Simulation summary

[HISS] tetragonal Ir3InAl2 [P4/mmm], neutral interstitial N, 24-atom supercell: electronic density of states near the Fermi level (within about 0.4 eV) = 0.174 states/eV per atom
[DFT (PBEsol)] D022 TaPd3 [I4/mmm], Mn substituting for Pd (site 1 of 2), 1 in 27: a-axis length = 3.876 angstrom, lattice parameter c = 7.935 angstrom, ⟨d⟩ from the doped site to its 12 NNs = 2.744 angstrom, relative change in mean atomic volume = -0.204 %
[DFT (PBEsol)] monoclinic MgMnIn4Se7S [Cm] (remark: doubtful): total magnetic moment per atom = 0.3 μB per atom
[HISS] trigonal Nb3Mo3Al2C4 [P3m1], neutral Al-site vacancy (next to 6 Al and 6 Mo), 48-atom supercell: electronic density of states near the Fermi level (within about 0.4 eV) = 0.330 states/eV per atom
[HISS] rhombohedral La2CuSi(11-20) slab [R3m], 6.3 Å thick layer: electronic density of states near the Fermi level (within about 0.2 eV) = 0.644 states/eV per atom
[PET-OMat-S (machine-learned potential)] tetragonal Mg4Bi2N [I4/mmm]: ΔH_f = -0.4 eV atom⁻¹
[r2SCAN+D3(BJ)+SOC] tetragonal Sr2IrPt3Ga4 [P-4m2], neutral Ga-site vacancy (site 3 of 3), 30-atom supercell: electronic density of states near the Fermi level (within about 0.4 eV) = 0.375 states/eV per atom
[mBEEF] BaSnS3 [Pnma]: photon energy at which the absorption coefficient reaches 10 μm⁻¹ = 2.905 eV, optical reflectivity at a wavelength of 589 nm = 21.49 %, refractive index at a wavelength of 589 nm = 2.713, Im(ñ) at 589 nm = 0.187, refractive index at a wavelength of 193 nm = 2.207, Im(ñ) at 193 nm = 2.217
[HSE06+D3] rhombohedral Be2H4BNO3F2 [R3], Sn substitutional on B, 1/4 substitution: theoretical largest energy gap near the Fermi level = 3.733 eV, theoretical ε(lowest unoccupied) − ε(highest occupied) = 2.093 eV, net μ_spin per cell = 1 Bohr magnetons; vs lab value: undoped Be2H4BNO3F2 (R32): optical gap = 8.12 eV (UV absorption edge)
[SOGGA11] monoclinic Sc4GeTeSe2 [P2/m], neutral Se-site vacancy (site 2 of 2), 32-atom supercell: electronic density of states near the Fermi level (within about 0.4 eV) = 0.476 states/eV per atom
[DFT-LDA] tetragonal Ti3VMn4 [P4/mmm]: electronic density of states near the Fermi level (within about 0.4 eV) = 1.021 states/eV per atom
[r2SCAN meta-GGA] orthorhombic Ti3V(110) slab [Cmcm], 10.8 Å thick layer: average nearest-neighbor distance = 2.660 angstrom, z_max − z_min of the slab's atomic positions = 9.503 angstrom, closest atom–atom distance = 2.611 angstrom
[r2SCAN meta-GGA] rhombohedral CuZn2GaSe4 [R3m], neutral Ga-site vacancy, 32-atom supercell: electronic density of states near the Fermi level (within about 0.4 eV) = 0.301 states/eV per atom
[r2SCAN meta-GGA] trigonal potassium chromium disulfide(11-20) slab [P-3m1], 3.6 Å thick layer: E_surf = 0.5 J/m2
[DFT (PBEsol)] tetragonal Rh5Zn4Si(110) slab [P4/mmm], 6.2 Å thick layer: E_surf = 2.0 J/m2
[HSE06 hybrid DFT] hexagonal Nb2IrCo3(10-10) slab [P63/mmc], 12.3 Å thick layer (remark: doubtful: it includes the strain energy of another functional's geometry): E_surf = 2.7 J/m2
[rVV10] PVS4 [P-1], neutral V vacancy, 36-atom cell (remark: doubtful: the cells may be in different spin or electronic states, so their differences needn't come from the stated change): spin polarisation near the Fermi level = -5.31 %, net μ_spin per cell = 0.683 Bohr magnetons, maximum site-projected spin moment = 0.430 Bohr magnetons
[r2SCAN meta-GGA] hexagonal Hf4C3S [P63/mmc]: a-axis length = 3.341 angstrom, lattice parameter c = 22.68 angstrom
[r2SCAN meta-GGA] In3Ga2Sb5 [F222], As substituting for Sb (site 3 of 3), 1 in 15: a-axis length = 6.346 angstrom, b lattice parameter = 6.348 angstrom, lattice parameter c = 31.93 angstrom, ⟨d⟩ from the doped site to its 4 NNs = 2.665 angstrom, relative change in mean atomic volume = -1.399 %
[AM05] Zr3Pt4Si4 [C2/m], Bi substituting for Si (next to 6 Pt and 3 Zr), 1 in 12: electronic density of states near the Fermi level (within about 0.4 eV) = 0.394 states/eV per atom
[HSE06 hybrid DFT] CoC4N2H4Cl2, freestanding sheet: ionization energy = 6.6 eV
[HSE06 hybrid DFT] orthorhombic Pb8Se3Te5 [Pmm2], neutral Te-site vacancy (site 2 of 3), 32-atom supercell: average outward displacement of the defect's nearest neighbors = -0.145 angstrom, largest host-atom relaxation distance = 0.410 angstrom
[HSE06 hybrid DFT] tetragonal Pd5Ag(101) slab [P4/mmm], 10.7 Å thick layer: electronic density of states near the Fermi level (within about 0.2 eV) = 0.866 states/eV per atom
[r2SCAN meta-GGA] cubic NaBa4B3N6 [Im-3m], neutral N self-interstitial, 28 atoms per supercell, pure elements as reference: E_form = 2.4 eV